formula	space group	system	method	remark	me* [m_e]	observed
NaAs	P2₁2₁2₁	at 2 GPa	DFT-LDA	-	0.26	-
MoSeTe	P-6m2	-	TPSS	doubtful	0.70	-
Ag3SnP7	P21/m	+2% biaxial strain in the (001) plane	DFT (PBEsol)	-	0.36	-
Na₃Li₃CdBr₈	C2/m	-1.5% biaxial strain in the (100) plane	DFT (PBEsol)	-	0.37	-
MgVAsO₆	Cm	+1.5% uniaxial strain along [001]	DFT-LDA	-	2.70	-
chalcopyrite ZnSiAs₂	I-42d	-	DFT-LDA	-	0.34	-
ordered ScIn₀.₅Ga₀.₅S₃	Cm	-	DFT (PBE)	doubtful	0.86	-
alpha-Ga2O3	R-3c	-0.75% uniaxial strain along [1-100]	DFT-LDA	-	0.24	Ga2O3 (alpha (corundum, rhombohedral), R-3c): electron mass = 0.297 m_e (film, in the basal plane, infrared ellipsometry)
ordered In₀.₅Al₀.₅Sb	R3m	-3% uniaxial strain along [0001], other dimensions held	r2SCAN meta-GGA	-	0.14	-
rhombohedral BiFeO3	R3c	+1.5% biaxial strain in the (0001) plane	DFT (PBE)	doubtful	8.77	-
Y3AlO6	R3	-1.2% uniaxial strain along [11-20]	DFT (PBEsol)	-	0.54	-
ordered PbZnS₁.₅Se₀.₅	P3m1	-	DFT (PBEsol)	-	0.41	-
LaH₂F	P6/mmm	-	PW91	-	1.92	-
Mg2CdO3	C2/m	+1.5% biaxial strain in the (100) plane	DFT-LDA	-	0.26	-
LuTaO₄	P-4m2	-	DFT (PBE)	doubtful	0.68	-
Bi₄PO₄I	C2/m	+1% biaxial strain in the (010) plane	DFT (PBEsol)	doubtful: the gap is so narrow that the bands may be inverted	0.14	-
PbZnSSe	P3m1	-	DFT (PBE)	-	0.39	-
CsAu	Pm-3m	-	DFT (PBEsol)	-	0.22	-
ZrMoS₄	P-6m2	-	GFN1-xTB (tight binding)	doubtful: it relaxed to a cell whose proportions differ from the given one's by over 8%	6.55	-
CsAuBr₂Cl	Cm	+2% biaxial strain in the (100) plane, other dimensions held	DFT (PBEsol)	doubtful	0.20	-
ordered Na₀.₅Li₀.₅NbO₃	R3	-2.4% uniaxial strain along [0001], other dimensions held	GLLB-SC	-	1.73	-
thortveitite-type Zn₂V₂O₇	-	at 1.5 GPa	DFT (PBE)	doubtful	1.35	-
CsMgF3	Pm-3m	-1.5% uniaxial strain along [111]	PBE+D3(BJ)	-	0.44	-
NaNO2	Imm2	+1.6% uniaxial strain along [010], other dimensions held	DFT (PBE)	-	3.48	-